Computed values

At the PBE+D3(BJ) level, BiSb<sub>3</sub>Se<sub>3</sub>Te<sub>3</sub> (R3m) shows a mean atomic volume of 29.3 A^3/atom.
At the PET-OMat-S+D3(BJ) (machine-learned potential) level, Ga3Sc2InN6 (P3m1) shows a mean atomic volume of 10.6 A^3/atom.
According to GGA-PBE, AuAgSc2 (Fm-3m) has a mean atomic volume of 20.0 A^3/atom.
At the GGA-PBEsol level, GaNi<sub>3</sub> (Fm-3m) shows a mean atomic volume of 11.0 A^3/atom.
At the SevenNet-0 (machine-learned potential) level, ordered Ga<sub>0.25</sub>Al<sub>0.75</sub>N (Pm) (under biaxial strain of +1.5% in the (001) plane) shows a mean atomic volume of 11.1 A^3/atom.
At the DFT-LDA level, CsCl-type RhTi shows a mean atomic volume of 14.1 A^3/atom. When RhTi (P4/mmm) is measured, the volume is 14.60 Å³/atom (diffraction).
According to GGA-PBE, Mn3Fe3Ga2C2 (P-4m2) has a mean atomic volume of 10.9 A^3/atom.
According to CHGNet 0.3.0 (machine-learned potential), Cu<sub>3</sub>Ti<sub>4</sub>YO<sub>12</sub> (Im-3) (+0.8% [111] uniaxial strain) has a mean atomic volume of 10.5 A^3/atom.
According to SevenNet-l3i5 (machine-learned potential), NbLiOH<sub>3</sub> (P-1) has a mean atomic volume of 10.5 A^3/atom.
According to SevenNet-l3i5 (machine-learned potential), In5Al3N8 (C2/m) (+1% biaxial strain in the (010) plane) has a mean atomic volume of 11.5 A^3/atom.
At the GGA-PBE level, Ni<sub>4</sub>YB<sub>4</sub> (P4<sub>2</sub>/nmc) shows a mean atomic volume of 9.9 A^3/atom.
At the PET-MAD-S 1.6 (machine-learned potential) level, Si3C2Ge (I-4m2) shows a mean atomic volume of 13.5 A^3/atom.
At the rVV10 level, ordered Sn<sub>0.5</sub>Si<sub>0.5</sub>O<sub>2</sub> (Cmmm) shows a mean atomic volume of 10.3 A^3/atom.
At the MACE-MPA-0 (machine-learned potential) level, SnAuNi<sub>2</sub> (P4/mmm) shows a mean atomic volume of 14.8 A^3/atom.
According to SevenNet-0 (machine-learned potential), cubic perovskite CsCdF3 (Pm-3m) (-2% biaxial strain in the (001) plane) has a mean atomic volume of 18.6 A^3/atom.
According to MACE-MPA-0 (machine-learned potential), NaBiZr2O6 (R3) (at 4 GPa) has a mean atomic volume of 13.8 A^3/atom.
At the GGA-PBE level, SnTiS<sub>4</sub> (Imma) (external pressure of 4 GPa) shows a mean atomic volume of 20.8 A^3/atom.
According to MACE-MPA-0 (machine-learned potential), ordered AlP<sub>0.5</sub>As<sub>0.5</sub> (R-3m) (under biaxial strain of +2% in the (0001) plane) has a mean atomic volume of 17.6 A^3/atom.
According to PET-OMat-S (machine-learned potential), Fe2Co3Pt3 (P4mm) has a mean atomic volume of 13.0 A^3/atom.
According to GGA-PBEsol, ScLiS<sub>2</sub> (R-3m) has a mean atomic volume of 17.3 A^3/atom.
According to PBEsol+U, ZnCdSSe (P3m1) (under biaxial strain of +2% in the (0001) plane) has a mean atomic volume of 23.9 A^3/atom.
According to GGA-PBEsol, Sn2Si3CGe4 (R3m) has a mean atomic volume of 21.5 A^3/atom.
At the GGA-PBE level, NiPtCoFe (Pmmm) (under biaxial strain of +1% in the (001) plane) shows a mean atomic volume of 12.6 A^3/atom.
According to SevenNet-l3i5 (machine-learned potential), Ge13Si (R3m) (-1.5% biaxial strain in the (10-10) plane) has a mean atomic volume of 23.1 A^3/atom.